LiGaS2 (Pna21), on the r2SCAN structure by CAM-B3LYP => theoretical band-gap energy 7.02 eV; vs measured: band gap = 4.15 eV (orthorhombic Pna21, single crystal, optical absorption)
NaB3O5 (P21/c) by HSE06 => theoretical band-gap energy 7.03 eV
KY(TeO<sub>3</sub>)<sub>2</sub> (Pnma), on the r2SCAN structure by HSE06 => theoretical band-gap energy 4.24 eV
NaClO3 (P213) by B3LYP => theoretical band-gap energy 7.81 eV